Simulation summary

At the LDA level, Pd2SiGeS6 (Cm) (remark: doubtful: it includes the strain energy of another functional's geometry) shows a formation energy of -0.53 eV per atom.
According to HSE06, O6 Ra2 Se1 Zn1 (Fm-3m) has a formation energy of -1.63 eV per atom.
According to PET-OMAD-S (machine-learned potential), Pd2 Ti1 Zn1 (I4/mmm) has a bulk modulus of 158 GPa.
According to r2SCAN, As2 Nb1 Si2 Ti1 (P4mm) has a density of states within about 0.2 eV of the Fermi level of 0.293 states/eV per atom.
According to WC, Mg2 Sr1 Zn2 (C2/m) has a density of states within about 0.2 eV of the Fermi level of 0.604 states/eV per atom, a Drude plasma energy (mean over directions) of 5.246 eV and a resistivity times mean free path, ρλ (mean over directions) of 12.28 10⁻¹⁶ Ω m².
According to HSE06, As1 Ru1 Sb1 (Pmn21) has a lowest optical phonon at the zone centre (negative if imaginary) of 100.8 cm⁻¹.
According to HSE06+D3(BJ), Sn2 Te6 Ti1 (P-3m1) has a lowest optical phonon at the zone centre (negative if imaginary) of 22.87 cm⁻¹.
According to HSE06, Ag1 Ge3 Sr1 (I4mm) (remark: doubtful: differences from other cells or methods may come from unequal k-meshes, smearings or other settings; without LO-TO splitting) has a highest zone-center phonon of 218 cm⁻¹.
According to MACE-MPA-0+D3(BJ) (machine-learned potential), H2 O6 P2 Zr1 (P-3m1) has a volume of 12.6 Å³ per atom. Experiment gives H2 O6 P2 Zr1 (P-3m1) a volume of 12.89 Å³/atom (diffraction).
According to optPBE-vdW, Mg1 Pd2 Pt2 (Immm) has a volume of 15.8 Å³ per atom.
According to LDA, F6 Ge1 Li1 Rb1 (P312) has a mean electronic relative permittivity of 1.928, a long-wavelength refractive index (mean over directions) of 1.388 and a birefringence (extraordinary less ordinary index) of -0.002.
At the HISS level, Sc2YAl2N5 (R3m) (-1.5% biaxial strain in the (0001) plane) shows a volume of 10.3 Å³ per atom.
At the PBEsol level, Ca2 Cd1 S3 (Immm) shows an elastic Debye temperature of 251.9 K.
At the LAK level, Br1 Ca4 I1 P2 (P2/m) shows a volume of 29.0 Å³ per atom.
According to PET-MAD-S 1.6 (machine-learned potential), Hg3 Mg1 S4 (P-43m) has a shear modulus (Hill average) of 14.06 GPa, a Young's modulus (Hill average) of 38.85 GPa, an elastic constant C11 of 64.57 GPa, an elastic constant C12 of 50.01 GPa, an elastic constant C44 of 21.80 GPa and a Poisson's ratio (Hill average) of 0.382.
According to r2SCAN, As4 Cd4 Cs1 K2 Rb1 (C2/m) (uniaxial strain ε = +2.4% along [001]) has a longest distance from Rb to its first shell of neighbours of 3.923 Å and a mean transverse strain of -0.617 %.
According to PBEsol, Al1 Lu1 O1 Y2 (P4/mmm) has a volume of 19.9 Å³ per atom.
At the HSE06 level, BaLaZn2In2 (P-3m1) (remark: doubtful: the cell and its end members may not have kept one structure) shows an energy of mixing from BaLaZn4 and BaLaIn4 in the P6/mmm structure of -81.34 meV/atom.
According to TPSS, Li2 S1 Se2 Sn1 (Imm2) has an electron effective mass of 0.31 electron masses.
At the r2SCAN level, Br2 Ca1 Cl2 Rb2 (I4/mmm) shows a lattice constant a of 5.331 Å, a lattice constant c of 17.39 Å, a density of 2.969 g/cm³, a mean distance to the nearest neighbour of 2.938 Å and a mean distance from Rb to its 9 nearest neighbours of 3.663 Å.
At the HSE06 level, Al1 O3 Ti1 (R-3) (under biaxial strain of +0.5% in the (0001) plane) (remark: doubtful: the cells may be in different spin or electronic states, so their differences needn't come from the stated change) shows a largest spin moment on one atom of 0.860 μB.
At the PBEsol level, Al1 Li1 Y4 Zn2 (R-3m) shows a formation energy of -0.27 eV per atom.
According to HSE06, B2 V1 (R-3m) (uniaxial [0001] strain of +1.6%, laterally clamped) has a density of states within about 0.2 eV of the Fermi level of 0.142 states/eV per atom, an energy relative to the unstrained cell of 4.079 meV/atom and a uniaxial stress, positive in tension of 9.883 GPa.
According to PBEsol, Cu2Al3GaO8 (R-3m) has an energy of mixing from CuAl2O4 and CuGa2O4 in the Fd-3m structure of 3.385 meV/atom, a Poisson's ratio (Hill average) of 0.368, a longitudinal speed of sound in a polycrystal of 7.323 km/s, a transverse speed of sound in a polycrystal of 3.345 km/s and an elastic Debye temperature of 527.6 K.